{"compound": "Li4ZnN2", "space_group": "R-3m", "method": "rSCAN", "hole effective mass mh* harmonically averaged over directions [m0]": 1.226}
{"compound": "CaTi2Ir2", "space_group": "I4/mmm, #139", "system": "v_{Ca}^{0}, simulation box of 25 atoms", "method": "r²SCAN+SOC", "mean density of states in a window of roughly ±0.4 eV centred on EF [states/eV per atom]": 0.640}
{"compound": "CsCaSbCl6", "space_group": "P312", "method": "r²SCAN", "a-axis length [angstrom]": 7.069, "cell length c [angstrom]": 7.680}
{"compound": "SnSiS2Se2", "space_group": "P1", "method": "SCAN", "hole effective mass mh* harmonically averaged over directions [m0]": 0.561}
{"compound": "CaRh2Ge2", "space_group": "I4/mmm, #139", "system": "v_{Ca}^{0}, relative to the pure elements, supercell of 25 atoms", "method": "MACE-MPA-0 (machine-learned potential)", "E_f [eV]": 3.0}
{"compound": "Ga8PAs4Sb3", "space_group": "Cm", "system": "neutral Ga vacancy (site 5 of 8), 32-atom cell, from the pure elements", "method": "GGA-PBEsol", "remark": "doubtful", "E_f [eV]": 2.2}
{"compound": "Pu2O2ICl", "space_group": "P4mm, #99", "method": "PBEsol+U+SOC", "maximum atom-resolved spin moment [μ_B]": 4.789, "largest absolute orbital contribution to an atom's magnetic moment [μ_B]": 4.288}
{"compound": "YBiNb2O8", "space_group": "I-4, #82", "method": "SevenNet-0 (machine-learned potential)", "mean atomic volume [A^3/atom]": 13}
{"compound": "Ru6CoAg", "space_group": "P4/mmm, #123", "system": "Au_{Co}, 1 out of 4", "method": "r²SCAN", "mean density of states in a window of roughly ±0.4 eV centred on EF [states/eV per atom]": 1.285}
{"compound": "AuSbTe2", "space_group": "Cmmm", "system": "neutral Te-on-Sb antisite, 32-atom cell", "method": "r²SCAN", "mean density of states in a window of roughly ±0.4 eV centred on EF [states/eV per atom]": 0.459}
{"compound": "InGa2P2As", "space_group": "P3m1, #156", "system": "Se_{As} (site 2 of 2), 1 out of 6", "method": "LDA", "remark": "doubtful: it includes the strain energy of another functional's geometry", "energy of substitution [eV]": 0.4}
{"compound": "KIrS2", "space_group": "R-3m", "system": "neutral Ir vacancy, 28-atom cell, from the pure elements", "method": "AM05", "remark": "doubtful: it includes the strain energy of another functional's geometry", "E_f [eV]": 2.6}
{"compound": "W2Ir9Pt", "space_group": "P4/mmm", "method": "r²SCAN", "mean density of states in a window of roughly ±0.4 eV centred on EF [states/eV per atom]": 0.609}
{"compound": "Cd2Zn3Se5", "space_group": "I-4m2", "method": "GGA-PBEsol", "mean atomic volume [A^3/atom]": 25}
{"compound": "Ti2Ni2CuAl5", "space_group": "P4/mbm, #127", "method": "EAM (force field)", "mean atomic volume [A^3/atom]": 16}
{"compound": "Ca2MgInO", "space_group": "P4/mmm", "method": "mBEEF", "mean atomic volume [A^3/atom]": 21}
{"compound": "Sr3Au2Al7", "space_group": "C2/m, #12", "method": "SG4", "mean density of states in a window of roughly ±0.4 eV centred on EF [states/eV per atom]": 0.426}
{"compound": "Sr2ScBiO6", "space_group": "R-3, #148", "method": "GGA-PBEsol", "conduction-band effective mass [m0]": 0.64}
{"compound": "actinium oxybromide (101) surface", "space_group": "P4/nmm, #129", "system": "11.1 Å thick layer", "method": "LDA", "calculated minimum direct energy gap [eV]": 3.121}
{"compound": "Cu2Ta3NbSb6", "space_group": "Fmm2, #42", "method": "PET-OMAD-S (machine-learned potential)", "mean atomic volume [A^3/atom]": 19}
{"compound": "Pd5Te", "space_group": "Cmmm", "system": "(010) surface, 11.5 Å film", "method": "GGA-PBEsol", "mean density of states in a window of roughly ±0.2 eV centred on EF [states/eV per atom]": 0.684}
{"compound": "CdZn4S5", "space_group": "Imm2", "system": "(010) surface, 9.6 Å film", "method": "HISS", "remark": "doubtful: it includes the strain energy of another functional's geometry", "specific surface energy [J m-2]": 0.5}
{"compound": "TiRhCu", "space_group": "I4mm, #107", "system": "v_{Ti}^{0}, simulation box of 27 atoms", "method": "HSE06", "mean density of states in a window of roughly ±0.4 eV centred on EF [states/eV per atom]": 0.340}
{"compound": "powellite (calcium molybdate)", "experiment": "band gap = 3.87 eV (powder, optical band gap)", "method": "mBJ", "calculated largest energy gap near the Fermi level [eV]": 4.067, "calculated energy gap between occupied and unoccupied states [eV]": 4.067}
{"compound": "Ta8Pt", "space_group": "Fmmm", "method": "HSE06", "remark": "doubtful: it includes the strain energy of another functional's geometry", "formation energy per atom [eV/atom]": -0.2}
{"compound": "In2Al5Sb7", "space_group": "I-4m2, #119", "method": "GGA-PBEsol", "a-axis length [angstrom]": 4.428, "cell length c [angstrom]": 43.73}
{"compound": "Ru5Ni6Co", "space_group": "Immm, #71", "method": "GGA-PBEsol", "mean atomic volume [A^3/atom]": 12}
{"compound": "Ba2Sr3Ga5Sn", "space_group": "P-6m2, #187", "system": "v_{Ga}^{0} (3-fold site), relative to the pure elements, supercell of 33 atoms", "method": "GGA-PBEsol", "E_f [eV]": 1.5}
{"compound": "InAu3Sn", "space_group": "Pmmn, #59", "method": "r²SCAN", "a-axis length [angstrom]": 3.899, "b [angstrom]": 5.691, "cell length c [angstrom]": 9.575, "density [g/cc]": 12.89, "average nearest-neighbor distance [angstrom]": 2.804, "average distance from Sn to its 8 nearest neighbors [angstrom]": 2.965}
{"compound": "Pt7Ag6", "space_group": "R-3m", "system": "(10-11) surface, 4.5 Å film", "method": "r²SCAN", "work function [eV]": 4.8}
{"compound": "Mo2V2S7Se", "space_group": "P3m1, #156", "method": "r²SCAN+D3(BJ)", "mean density of states in a window of roughly ±0.4 eV centred on EF [states/eV per atom]": 0.159, "spin polarisation in the vicinity of the Fermi level [%]": -53.97, "maximum atom-resolved spin moment [μ_B]": 0.959}
{"compound": "Nb4VRu3", "space_group": "Cmmm, #65", "method": "r²SCAN", "calculated Eg [eV]": 0.0}